DFT results

SrPt2 (Fd-3m), compare: elements by DFT (LDA) => V_LDA 18.93 A^3/atom, LDA-calculated formation enthalpy ΔH_f at 0 K -0.894 eV/atom
Ge3V5 (I4/mcm, No. 140), compare: elements by DFT (LDA) => V_LDA 13.02 A^3/atom, LDA-calculated formation enthalpy ΔH_f at 0 K -0.436 eV/atom, LDA max. site moment 0.00 μ_B [expt.: formation enthalpy = -331.8 kJ/mol (tetragonal, 298 K); Ge3V5 (P63/mcm): volume = 14.23 Å³/atom (diffraction)]
GeZr2 (I4/mcm, No. 140), compare: mixture by DFT (LDA) => V_LDA 18.96 A^3/atom, LDA-calculated formation enthalpy ΔH_f at 0 K -0.807 eV/atom
AlB2-type BaGa2 (P6/mmm), compare: elements by DFT (LDA) => V_LDA 26.68 A^3/atom, LDA-calculated formation enthalpy ΔH_f at 0 K -0.506 eV/atom
Ni12P7Sc2 (P-6, No. 174), compare: mixture by DFT (LDA) => V_LDA 11.26 A^3/atom, LDA-calculated formation enthalpy ΔH_f at 0 K -0.885 eV/atom [expt.: volume = 12.03 Å³/atom (diffraction)]
YHf2N3 (P-3m1), compare: mixture by DFT (LDA) => V_LDA 11.92 A^3/atom, LDA-calculated formation enthalpy ΔH_f at 0 K -2.133 eV/atom
InNY3 (Pm-3m, No. 221), compare: mixture by DFT (LDA) => V_LDA 20.98 A^3/atom, LDA-calculated formation enthalpy ΔH_f at 0 K -1.231 eV/atom
Fe2CuGe2 (Pmma), compare: mixture by DFT (LDA) => V_LDA 12.21 A^3/atom, LDA-calculated formation enthalpy ΔH_f at 0 K -0.145 eV/atom, LDA max. site moment 0.96 μ_B [expt.: volume = 13.39 Å³/atom (diffraction)]